First-principles data

HISS run on trigonal MnZr6S2 (#157), neutral manganese-on-sulfur antisite (Mn_S), 27-atom cell finished: maximum site-projected spin moment = 4.301 μB
HISS run on orthorhombic CoSeBr (#59), atomically thin sheet, 1 layer (remark: doubtful: the run may have ended in a false, metastable or unconverged electronic or spin state) finished: maximum site-projected spin moment = 0.684 μB
BEEF-vdW run on NaLaNiWO6 (P21/m) finished: maximum site-projected spin moment = 1.566 μB
DFT-r2SCAN run on rhombohedral RuSr3NaO6 (#167), neutral missing sodium atom (v_Na), 44-atom cell (remark: not the ground state) finished: maximum site-projected spin moment = 1.723 μB
DFT-PBEsol run on trigonal Eu2H3Br (#164), (11-20) slab, 7.9 Å film finished: maximum site-projected spin moment = 6.660 μB
DFT-r2SCAN run on cubic GaCo2Nb (#225), (1 1 0) slab, 6.2 Å film (remark: doubtful) finished: maximum site-projected spin moment = 1.167 μB
r²SCAN+rVV10 run on monoclinic MnNaRb2O4 (#11) finished: maximum site-projected spin moment = 1.544 μB
r²SCAN+D3(BJ) run on orthorhombic NbTiO4 (#51), (1 0 0) slab, 5.8 Å film finished: maximum site-projected spin moment = 0.242 μB
DFT-PBEsol run on GdSI, sheet finished: maximum site-projected spin moment = 6.921 μB
DFT-HSE06 run on NdZnAsO (P4/nmm), (100) surface, 4.0 Å film (remark: doubtful: the run may have ended in a false, metastable or unconverged electronic or spin state) finished: maximum site-projected spin moment = 2.845 μB
DFT (LDA) run on rhombohedral Mg24CSe23 (#146) finished: maximum site-projected spin moment = 0.669 μB
DFT-PBEsol run on K2AuCoO4 (Amm2), (010) surface, 4.4 Å film finished: maximum site-projected spin moment = 1.452 μB
DFT (LDA) run on cubic Cr4InCuS8 (#216) finished: maximum site-projected spin moment = 3.219 μB; vs measured: ordered moment 2.54 μB (A-site ordered spinel (breathing pyrochlore), for Cr, 2 K, powder neutron diffraction)
DFT-r2SCAN run on Ni2PtF8, (001) film, about 8 Å thick (on the ordered crystal's own axes), with Cl for the outermost F finished: maximum site-projected spin moment = 1.734 μB
TM run on rhombohedral TlNdS2 (#166) finished: maximum site-projected spin moment = 2.826 μB
DFT-r2SCAN run on monoclinic CaPS3 (#14), antimony incorporated on the sulfur sublattice (Sb_S) (site 2 of 3), 1 in 24 (remark: doubtful: differences from other cells or methods may come from unequal k-meshes, smearings or other settings) finished: maximum site-projected spin moment = 0.282 μB
N12 run on cubic potassium hexachloromanganate(IV) (#225) finished: maximum site-projected spin moment = 2.733 μB
DFT-HSE06 run on trigonal triuranium octaoxide (#162) finished: maximum site-projected spin moment = 0.908 μB
optB86b-vdW run on orthorhombic Cu2MgSiS4 (#31), hafnium incorporated on the copper sublattice (Hf_Cu), 1 in 8 (remark: doubtful: differences from other cells or methods may come from unequal k-meshes, smearings or other settings) finished: maximum site-projected spin moment = 0.407 μB
DFT (LDA) run on monoclinic V2CaO5 (#11) finished: maximum site-projected spin moment = 0.994 μB
r²SCAN+rVV10 run on cubic CrRb3H6 (#225), (1 1 0) slab, 12.3 Å film finished: maximum site-projected spin moment = 2.359 μB
DFT-HSE06 run on hexagonal KRbCs4Sb2 (#187), neutral missing antimony atom (v_Sb) (next to 8 Cs and 3 Rb), 32-atom cell finished: maximum site-projected spin moment = 0.006 μB
HISS run on tetragonal CoCaO (#131) (remark: doubtful: the run may have ended in a false, metastable or unconverged electronic or spin state) finished: maximum site-projected spin moment = 1.411 μB
GAM run on monoclinic CrCoCu2O4 (#12) finished: maximum site-projected spin moment = 2.906 μB